First-principles data

We ran GGA-PBE on Mg₅PbSe₆ [P3m1] and found that its calculated density is 3.856 g cm⁻³, its avg. NN distance r_NN is 2.625 angstrom, its a is 4.295 angstrom, its unit cell dimension c is 21.64 angstrom and its mean distance between the magnesium site and the 4 closest atoms is 2.604 angstrom.
When berthierite (FeS₄Sb₂) is calculated with GGA-PBEsol (remark: doubtful: the gap is so narrow that the bands may be crossed or inverted), the calculated band gap is 0.12 eV.
When YAlO3 [Imma] (+1% biaxial strain in the (001) plane) is calculated with DFT-LDA, the conduction-band effective mass is 0.77 m_0.
We ran MACE-MPA-0 (machine-learned potential) on MgSe₂Zn [Cm] and found that its formation energy from the elements is -0.98 eV/atom.
We ran SevenNet-0 (machine-learned potential) on FeNi₉Pt₂ [Cmmm] and found that its Voigt–Reuss–Hill shear modulus is 54.57 GPa and its Young's modulus (Voigt–Reuss–Hill average) is 150.6 GPa.
We ran GGA-PBE on GePd₂ [P6₃/mmc] (under 2.5 GPa) and found that its mean atomic volume is 15.1 Å³/atom.
When GePt₂Si [Pmc2₁] (+2% (001) biaxial strain) is calculated with GGA-PBEsol, the longest Si bond length in the first coordination shell is 2.974 angstrom and the (001) out-of-plane strain is -1.894 %.
We ran DFT-LDA on HfSnO4 [Cm] and found that its calculated band gap is 2.62 eV.
When CdCu₄MgSe₈Si₂ [Pm] is calculated with GGA-PBEsol, the directionally averaged hole effective mass (harmonic mean) is 0.285 m_0.
We ran PET-OMat-S (machine-learned potential) on GaAl2N2As [Imm2] and found that its mean atomic volume is 14.1 Å³/atom.
We ran r2SCAN meta-GGA on Al [Fm3̄m] and found that its mean atomic volume is 15.9 Å³/atom. In the lab, Al (Fm-3m) shows a volume of 16.41 Å³/atom (diffraction).
When AgBiCl₆Cs₂ double perovskite (-1.2% (111) biaxial strain) is calculated with PW91, the calculated minimum direct energy gap is 2.732 eV.
We ran r2SCAN meta-GGA on BiKO₆Zr₂ [Fm3̄m] (remark: doubtful) and found that its directionally averaged hole effective mass (harmonic mean) is 1.605 m_0.
When GeSi2 [P-3m1] is calculated with GGA-PBEsol, the lowest q = 0 optical phonon frequency ν_opt (minus sign if imaginary) is 71.28 cm^-1.
We ran DFT-LDA on Ca₂O₆SnTa [P4/mmm] and found that its mean atomic volume is 12.7 Å³/atom.
When TaNiAl2 [I-4m2] (+2% uniaxial strain along [110]) is calculated with DFT-LDA (remark: doubtful), the uniaxial tensile stress (negative in compression) is 4.714 GPa.